crystal  symmetry  case  functional  remark  result  experiment
AlBNAs  R3m  (101̄0) in-plane biaxial strain of +1.6%  PBEsol  doubtful: the gap is so narrow that the bands may be crossed or inverted  calculated smallest valence-to-conduction band gap at the same k-point 0.369 eV  -
CuRh3  Pm-3m  -  WC  doubtful: it includes the strain energy of another functional's geometry  enthalpy of mixing ΔH_mix with respect to pure Fm3̄m rhodium and Fm3̄m copper 113.2 meV/atom  -
Hg₂SeS  P4̄m2  -  WC  -  E_mix (ref. HgS and HgSe, both F4̄3m) 5.584 meV/atom  -
Ag2AlInTe4  I-4  -  PBEsol  -  polycrystalline longitudinal elastic wave velocity vl 3.450 km s⁻¹; polycrystalline transverse sound velocity 1.663 km s⁻¹; Debye temperature from elastic wave velocities 176.4 K  -
PdHf₂  I4/mmm  biaxially strained by +1% in the (001) plane, cell otherwise fixed  r²SCAN  without LO-TO splitting  highest-frequency Γ mode without LO–TO splitting 169 1/cm  -
AuHf₂  I4/mmm  -  PBEsol  -  atomic volume 19.8 Å^3/atom  volume = 20.19 Å³/atom (diffraction)
rock-salt SrS  Fm-3m  +1.5% biaxial strain in the (001) plane, other dimensions held  PBEsol  -  calculated bandgap 2.33 eV  unstrained SrS (Fm-3m): band gap = 4.1 eV (298 K)
RuZr₂C  P6₃/mmc  -  PBEsol  -  unit-cell parameter a 3.210 Å; length of lattice vector c 13.61 Å; mass per unit volume 8.079 g/cm3; mean NN distance 2.409 Å  -
Zr₃NbN₄  P4/mmm  -  r²SCAN  -  ΔEf -1.73 eV per atom  -
Ta3TiC4  P4/mmm  -  PBEsol  -  elastic constant C33 697.5 GPa; elastic constant C44 183.1 GPa; polycrystalline Poisson's ratio ν (Hill average) 0.219; polycrystalline longitudinal elastic wave velocity vl 7.117 km s⁻¹; polycrystalline transverse sound velocity 4.268 km s⁻¹; Debye temperature from elastic wave velocities 637.2 K  -
In₂LiGe  Fm3̄m  -  PBEsol  without LO-TO splitting  highest-frequency Γ mode without LO–TO splitting 215 1/cm  -
InAl₃  I4/mmm  -  r²SCAN  -  D(E) averaged from about 0.4 eV below to about 0.4 eV above EF 0.394 states/eV per atom; enthalpy of mixing ΔH_mix with respect to pure I4/mmm indium and I4/mmm aluminum 176.5 meV/atom  -